compound; symmetry; system; method; calculated band gap Eg [eV]; observed
AsB8N4P3; R3m; -; GFN1-xTB (tight binding); 0.89; -
ordered Ge0.5Si0.5S2; I-4; -; HSE06@PBE; 3.53; -
BiS3Sb; Cm; -; HSE06@PBE; 0.82; -
ordered Si1.5Ge1.5N4; R-3m; -; HSE06@PBE; 3.79; -
FeMnP2; Pmn2_1; (010)-oriented surface, 10.4 Å thick; PBEsol; 0.00; -
CrBr3 (chromium tribromide); R-3; 2D form, 2L; r²SCAN; 2.05; bulk CrBr3 (R-3): optical gap = 1.48 eV (1.6 K, photoluminescence)
ordered Sn0.5Si0.5O2; C222_1; -; PW91; 3.01; -
SnGe5; C2/m; -; LDA; 0.00; -
Ge2SbScSe5; P3m1; -; HSE06; 0.97; -
Br2GeLa2; R-3m; -; PBE0@PBE; 1.34; -
ordered Si0.625Ge0.375; P-43m; -; r²SCAN; 0.70; -
In2SeS; R3m; sheet, 1 layer; PBEsol+D3(BJ); 1.65; -
BiSbSe2Te; -; 2D form; WC; 0.50; -
ZnGeO3 (zinc metagermanate); R32; -; PBE; 1.33; -
LaFe2Si2; I4/mmm; -; LDA; 0.00; -
PdTe2 (palladium ditelluride); P-3m1; (10-10)-oriented surface, 17.7 Å thick; LDA; 0.00; bulk PdTe2 (C6, P-3m1): band gap = 0 eV (a metal, no gap)
15R-zinc sulphide; R3m; -; HSE06+D4; 3.50; ZnS (zincblende, F-43m): band gap = 3.7 eV (300 K)
ordered Mg0.5Zn0.5O; Ama2; (100)-oriented surface, 11.5 Å thick; PBE; 1.83; Mg0.5Zn0.5O (alloy): band gap = 4.5 eV (film, metastable solid solution)
Mn2P2S3Te3; Cm; sheet, 2 layers; rev-vdW-DF2; 0.00; -
AlGaN10Sc8; P-1; -; HSE06; 1.41; -
AlI2Pd5; I4/mmm; 2D form, 2L; vdW-DF-cx; 0.00; -
SnPbS2; -; (110) film, about 12 Å thick ({100} on the underlying cubic axes), with Mg for the outermost Pb; HSE06@PBE; 1.45; -
Ge2Pb2SSeTe2; Pmm2; -; r²SCAN; 0.45; -
iron pyrite (FeS2); -; -; PBEsol; 0.30; -
Cd2IP3; C2/c; (001)-oriented surface, 7.4 Å thick; PBE; 0.26; bulk Cd2IP3 (C2/c): band gap = 1.74 eV (powder)
TiGeO4; P63mc; -; GW (G₀W₀@PBE); 6.98; -
SeSn3Te2; P-3m1; (11-20)-oriented surface, 8.9 Å thick; HSE06; 1.01; -
wurtzite GaP; P63mc; (11-20) surface, 5.7 Å film; HSE06@PBE; 1.75; GaP (P63mc): band gap = 2.19 eV (nanostructure, film, 10 K, photoluminescence excitation)
ordered AlAs0.5P0.5; P3m1; (11-20)-oriented surface, 9.8 Å thick; HSE06@PBE; 2.34; -
AgHF2 (silver bifluoride); R-3m; -; HSE03; 3.26; -
D022 Ni3V; -; (100)-oriented surface, 8.7 Å thick; r²SCAN; 0.00; -
Al10InN12Y; P-1; -; BLYP; 3.60; -